{"formula": "W2Mo4RuIr", "sg": "Pmmm", "xc": "PET-OMat-S (machine-learned potential)", "volume [Å³ per atom]": 15.5}
{"formula": "Nb2CSb", "sg": "R-3m", "xc": "PET-MAD-S 1.6 (machine-learned potential)", "volume [Å³ per atom]": 16.0}
{"formula": "SnSiTe3", "sg": "C2/m", "xc": "PET-OMat-S (machine-learned potential)", "volume [Å³ per atom]": 35.9}
{"formula": "Y2Au2Zn3", "sg": "C2/m", "xc": "r2SCAN", "volume [Å³ per atom]": 19.5}
{"formula": "Ti6MnP2", "sg": "P-62m", "xc": "PET-OMat-S (machine-learned potential)", "volume [Å³ per atom]": 14.8}
{"formula": "ScLuS3", "sg": "Pnma", "xc": "PET-OMAD-S (machine-learned potential)", "volume [Å³ per atom]": 20.6}
{"formula": "VNi3", "sg": "P6_3/mmc", "xc": "MEAM (force field)", "volume [Å³ per atom]": 11.9, "measured": "VNi3 (I4/mmm): volume 11.14 Å³/atom (diffraction)"}
{"formula": "elemental manganese", "sg": "P6_3/mmc", "xc": "vdW-DF3-opt1", "volume [Å³ per atom]": 10.4, "measured": "Mn (I-43m): volume 12.20 Å³/atom (diffraction)"}
{"formula": "orthorhombic caesium permanganate", "sg": "Pnma", "xc": "MACE-MPA-0 (machine-learned potential)", "remark": "doubtful: it relaxed to a cell whose proportions differ from the given one's by over 8%", "volume [Å³ per atom]": 20.7, "measured": "volume 19.32 Å³/atom (diffraction)"}
{"formula": "BaIr8P4", "sg": "I4/m", "xc": "PBEsol", "volume [Å³ per atom]": 16.2}
{"formula": "Co2CuAgAl4", "sg": "C222", "xc": "PBEsol", "volume [Å³ per atom]": 12.9}
{"formula": "Ti5B3Si2", "sg": "C2/m", "xc": "PBEsol", "volume [Å³ per atom]": 13.1}
{"formula": "In3Al2GaSb6", "sg": "P31m", "xc": "MACE-MPA-0 (machine-learned potential)", "volume [Å³ per atom]": 32.9}
{"formula": "In5CP4", "sg": "I4/m", "xc": "PET-OMAD-S (machine-learned potential)", "volume [Å³ per atom]": 19.0}
{"formula": "Mg3PtAl3Ge2", "sg": "P-62m", "xc": "r2SCAN", "volume [Å³ per atom]": 17.5}
{"formula": "Zr3Nb2N5", "sg": "C2/m", "xc": "r2SCAN", "volume [Å³ per atom]": 11.6}